With r²SCAN+rVV10, we obtain for RbNbSe3 (space group Cmc2_1) a shear modulus G of 11 GPa and an elastic modulus of 28 GPa.

Calculations on a (012) slab of Cs2LiNbTe4 (space group Fddd) with r²SCAN+rVV10 yield a surface energy γ of 0.22 J m-2.

With r²SCAN+rVV10, we obtain for MgPdBi (space group F-43m) a plasma frequency along the a axis of 6.15 eV, a plasma frequency ω_p along b of 6.15 eV, a c-axis plasma frequency of 6.15 eV and a highest Drude plasma frequency along any direction of 6.15 eV.

With r²SCAN, we obtain for a (31-1) slab of BaGa4O7 (space group C2/c) an ionisation energy of 6.40 eV.

Calculations on copper indium phosphorus selenide (space group R-3) with HSE06 with spin-orbit coupling yield an E_g,dir − E_g (HSE06+SOC) of 0.02 eV and a HSE06 band gap reduction due to spin-orbit coupling of 0.08 eV.

Calculations on AuBr2 (space group C2/m) with r²SCAN+rVV10 yield a maximum local magnetic moment of 0.34 μB, a spontaneous magnetization of 0.00 T, a Fermi-level spin polarization magnitude of 0.00 % and a FM stabilisation energy against the most favourable competing order of -16 meV per magnetic atom.

Calculations on Sr6BiO8 (space group Fm-3m) with r²SCAN yield a bulk elastic modulus of 86 GPa.

Calculations on Pb2VO2(SeO3)2Cl (space group P2_1) with r²SCAN+rVV10 yield a magnetic moment of 0.00 μ_B/atom.

With a calculation of effective masses (r²SCAN on HSE06's structure, without spin-orbit coupling), we obtain for CuPt-ordered GaAlAs2 (space group R3m) an abs(E_c↑ − E_c↓) of 0.00 eV, an energy of the next band above the CBM at the same k-point, relative to the CBM of 1.12 eV, a minimum VB1–VB2 splitting over states near the VBM of 0.00 eV, a m_h* along the lightest direction of 0.38 m_e, a highest hole effective mass in any crystal direction of 0.61 m_e and an abs(E_v↑ − E_v↓) of 0.00 eV.

With r²SCAN, we obtain for a (101) slab of Ni5B3 (space group I4/mcm) (no spin) a surface energy γ of 2.33 J m-2.

With r²SCAN, we obtain for melilite-type Y2Be2SiO7 a shear modulus G of 97 GPa and an elastic modulus of 245 GPa.

Calculations on Ca3CdSn3 (space group C2/m) with r²SCAN yield a formation energy of -0.65 eV/atom.

Calculations on Zr2NbGe2 (space group P4/mbm) with phonons alone in r²SCAN, at 300 K yield a conduction-electron mean free path at room temperature calculated with r2SCAN plus any correction for spin-orbit interaction of 11.5 nm and a phonon contribution to the electrical resistivity at room temperature of 18.30 μΩ cm.

Calculations on CuIn3P2S2 (space group P-4m2) with Boltzmann equation in r²SCAN yield a Wigner coherence term as a fraction of the total lattice thermal conductivity at room temperature (r2SCAN, Boltzmann transport) of 1.21 %, a lattice thermal conductivity anisotropy κ_max/κ_min at room temperature (r2SCAN) of 1.28, a minimum over directions of the r2SCAN lattice thermal conductivity (LTC) at room temperature of 6.40 W/mK, a mean relative phonon linewidth at room temperature (r2SCAN) of 1.7 % and a directionally averaged lattice thermal conductivity κ_L at room temperature from the r2SCAN phonon BTE of 7.60 W/mK.

With linear response in PBEsol, we obtain for Ti2GeN (space group P6_3/mmc) an electron-phonon coupling constant of 0.39.

With perturbation theory (r²SCAN), we obtain for MgSb2Te4 (space group R-3m) a high-frequency dielectric constant used as input to AMSET of 20.0.

Calculations on LaCo2B2 (space group I4/mmm) with r²SCAN yield a mean imaginary relative permittivity ε″ due to interband transitions in the 800–2500 nm range of 22.5, an average C_abs/V of a small sphere in water (λ = 700–1350 nm) of 6.0 μm² per μm³ and an average C_abs/V of a small sphere in water (λ = 400–700 nm) of 17.8 μm² per μm³.

With r²SCAN's bands fitted to HSE06's (with spin-orbit coupling), we obtain for Cu2CdSiSeS3 (space group Cm) a band gap used in the calculation (HSE06 with spin-orbit coupling) of 2.08 eV.

Calculations on a (211) slab of MnFe4Si3 (space group Im-3m) with r²SCAN yield a surface energy γ of 2.33 J m-2.

Calculations on Pt4V2O9 (space group C2/c) (temperature: 300, grain: 20, mass of: Pt, mass: 58.7) with Boltzmann equation in r²SCAN+U, with Pt's mass set to 58.7 yield a mean relative phonon linewidth at room temperature (BTE, r2SCAN+U, one element's mass changed) of 1.19 %, an off-diagonal fraction of the phonon thermal conductivity at room temperature in an r2SCAN+U BTE calculation with the mass of one atomic species changed of 5.62 %, a relative contribution of four-phonon processes to the scattering of heat-carrying modes at room temperature, from the r²SCAN+U Boltzmann transport equation with the atomic mass of one element modified of 7.1 % and a phonon mean free path at 50% cumulative lattice thermal conductivity at room temperature (BTE, r2SCAN+U, one element's mass changed) of 41.7 nm.

Calculations on a (10-10) slab of Hf2CuGa3 (space group P3m1) with r²SCAN yield a surface energy γ of 1.63 J m-2.

With r²SCANh, we obtain for sodium metagallate (space group R-3m) a computed direct band gap of 5.18 eV, a computed band gap with SOC of 4.99 eV, a crystallographic density D_x of 5.12 g/cm^3 and an energy above the convex hull of competing phases of 17 meV/atom. When NaGaO2 (β-NaFeO2 type, Pna21) is measured, the density is 3.91 g/cm³.

Calculations on bcc wolfram with r²SCAN yield a volume of 15.9 A^3/atom. As measured, it has a volume of 15.85 Å³/atom (298 K, diffraction).

Calculations on ordered Mg0.2Hg0.8Se (space group I-4m2) with r²SCAN+rVV10 yield a volume of 28.4 A^3/atom.